First-principles data

When orthorhombic silver(I) fluoride (AgF) (Cmcm) is calculated with HSE06, the theoretical minimum direct band gap is 2.14 eV. When AgF (Fm-3m) is measured, the smallest direct gap is 4.63 eV (single crystal, direct transition at zone centre).

We ran HSE06 on Cd4B6O13 (I-43m) and found that its theoretical minimum direct band gap is 4.32 eV and its theoretical band-gap energy (incl. SOC) is 4.19 eV.

When trigonal ordered Rb0.5K0.5NbTe2 (P-3m1) is calculated with HSE06, the theoretical minimum direct band gap is 1.04 eV and the theoretical band-gap energy (incl. SOC) is 0.90 eV.

When triclinic ErY2CuO6 (P-1) is calculated with HSE06 (remark: 4f levels left out), the theoretical minimum direct band gap is 2.50 eV.

We ran HSE06 on calcium-ferrite-type CaGa2O4 (Pnma) and found that its theoretical minimum direct band gap is 5.18 eV and its theoretical band-gap energy (incl. SOC) is 5.08 eV.

We ran HSE06 on orthorhombic K2TeSe2 (Cmc21) and found that its theoretical minimum direct band gap is 1.47 eV and its theoretical band-gap energy (incl. SOC) is 1.22 eV.

We ran HSE06 on rhombohedral AlRhO3 (R3c) and found that its theoretical minimum direct band gap is 3.74 eV, its volumetric mass density is 6.25 g/cm3 and its decomposition energy (negative if stable) is 45 meV/atom.

We ran HSE06 on NiAs-type magnesium telluride (P63/mmc) and found that its theoretical minimum direct band gap is 2.72 eV. Measurements on MgTe (F-43m) find a band gap of 3.6 eV.